Simulation summary

When Ni4CoSi10 (space group Immm) is calculated with r2SCAN, the V/N is 13 A^3/atom.
We ran r2SCAN on ordered Cd0.5Zn0.5Hf2O5 (space group Amm2) and found that its V/N is 14 A^3/atom.
We ran Tersoff (force field) on ordered Ge0.125Si0.875 (space group P-43m) (-2.25% biaxial strain in the (001) plane) and found that its V/N is 20 A^3/atom.
When ReB (space group Cmcm) is calculated with PET-OMAD-S (machine-learned potential), the V/N is 10 A^3/atom.
We ran r2SCAN on Ag2BaSnS4 (space group C2/m) and found that its V/N is 24 A^3/atom. Measurements on Ag2BaSnS4 (I222) find a volume of 24.78 Å³/atom (diffraction).
When Li2GeTeO6 (space group R3) is calculated with PBE, the V/N is 10 A^3/atom.
We ran PBE on delta-molybdenum mononitride (space group P63mc) (+1.2% biaxial strain in the (0001) plane) and found that its V/N is 10 A^3/atom. In the lab, unstrained MoN (P63mc) shows a volume of 10.01 Å³/atom (diffraction).
When ZrTiSiGe (space group Pm) (-1.5% biaxial strain in the (001) plane) is calculated with PBEsol, the V/N is 16 A^3/atom.
We ran PBEsol on NbHf2 (space group P-3m1) and found that its V/N is 21 A^3/atom.
When Co2MoHfSi2 (space group Pmc21) (-0.75% biaxial strain in the (001) plane) is calculated with PBE, the V/N is 13 A^3/atom.
When SnGe2N4 (space group P21/m) is calculated with r2SCAN, the V/N is 14 A^3/atom.
When AlCuTi2 (space group P4/mmm) (+0.5% biaxial strain in the (001) plane) is calculated with EAM (force field), the V/N is 16 A^3/atom.
We ran r2SCAN on GaIn2ScO6 (space group R3) and found that its V/N is 12 A^3/atom.
We ran PET-OMat-S (machine-learned potential) on FeCr3As4 (space group P2/m) and found that its V/N is 16 A^3/atom.
When AgCuCl2 (space group P3m1) is calculated with LDA, the V/N is 20 A^3/atom.
We ran PET-OMAD-S (machine-learned potential) on AlZr3C2 MAX phase (space group P63/mmc) and found that its V/N is 16 A^3/atom.
When TaW2Mo2 (space group Fmm2) is calculated with EAM (force field), the V/N is 16 A^3/atom.
When Cd3PSb (space group P3m1) (at 2 GPa) is calculated with PBEsol, the V/N is 23 A^3/atom.
When PbGe3 (space group P3m1) is calculated with SevenNet-l3i5 (machine-learned potential), the V/N is 28 A^3/atom.
When AgLi5O2S (space group P4/mmm) (-1.5% uniaxial strain along [100]) is calculated with optB88-vdW, the V/N is 13 A^3/atom.
When Ni6WTa (space group P-6m2) (-1.6% biaxial strain in the (0001) plane) is calculated with PET-OMat-S (machine-learned potential), the V/N is 12 A^3/atom.
When NbFeLiO4 (space group Imma) (no spin) is calculated with PBE, the V/N is 10 A^3/atom.
When boron monophosphide (space group P-6m2) is calculated with LDA, the V/N is 15 A^3/atom. As measured, BP (F-43m) has a volume of 11.68 Å³/atom (diffraction).
When Hf2MgO5 (space group Cmcm) (-0.8% uniaxial strain along [010]) is calculated with r2SCAN, the V/N is 13 A^3/atom.